Computed values

Q: What does HSE06 give for Pr₂O₂Se (P-3m1) (remark: 4f levels left out)?
A: The theoretical smallest valence-to-conduction band separation at the same k-point is 3.69 eV.

Q: What does HSE06 give for BaIn2Te4 (Cccm)?
A: The theoretical smallest valence-to-conduction band separation at the same k-point is 1.84 eV.

When ZrO2 (monoclinic, P21/c) is measured, the smallest direct gap is 5.3 eV (electron energy loss spectroscopy). When ZrO2 (phase not stated) is measured, the band gap is 5.8 eV (indirect).
Task: estimate the HSE06 result for ZrO₂ (P2₁/m).
Answer: theoretical smallest valence-to-conduction band separation at the same k-point 5.89 eV and theoretical band gap with SOC 5.89 eV

Experimentally, BP (F-43m) has a smallest direct gap of 4.25 eV (film, photo- and electroreflectance).
Q: What does HSE06 give for zinc-blende BP?
A: The theoretical smallest valence-to-conduction band separation at the same k-point is 4.35 eV.

Task: estimate the HSE06 result for PaSbO₅ (C2/c).
Answer: theoretical smallest valence-to-conduction band separation at the same k-point 4.79 eV, theoretical band gap with SOC 4.58 eV, calculated density 7.34 g/cm3 and energy relative to competing phases -98 meV/atom

Q: What does HSE06 give for Cu₂CdGeTeS₃ (Cm)?
A: The theoretical smallest valence-to-conduction band separation at the same k-point is 1.25 eV.

Task: estimate the HSE06 result for SrSe3 (Pc).
Answer: theoretical smallest valence-to-conduction band separation at the same k-point 1.31 eV

Q: What does HSE06 give for Zr₂TiO₆ (P4₂/mnm)?
A: The theoretical smallest valence-to-conduction band separation at the same k-point is 4.32 eV, the theoretical band gap with SOC is 4.24 eV, the calculated density is 5.06 g/cm3 and the energy relative to competing phases is 65 meV/atom.

Task: estimate the HSE06 result for SnGeO₄ (I4₁md).
Answer: theoretical smallest valence-to-conduction band separation at the same k-point 3.13 eV

Q: What does HSE06 give for Be2Sn2SbP3 (C2)?
A: The theoretical smallest valence-to-conduction band separation at the same k-point is 1.11 eV.

Task: estimate the HSE06 result for PtVO4 (I41md).
Answer: theoretical smallest valence-to-conduction band separation at the same k-point 2.36 eV and theoretical band gap with SOC 2.06 eV

Q: What does HSE06 give for Li₂MgCl₄ (Imma)?
A: The theoretical smallest valence-to-conduction band separation at the same k-point is 6.87 eV, the calculated density is 2.10 g/cm3 and the energy relative to competing phases is 5 meV/atom.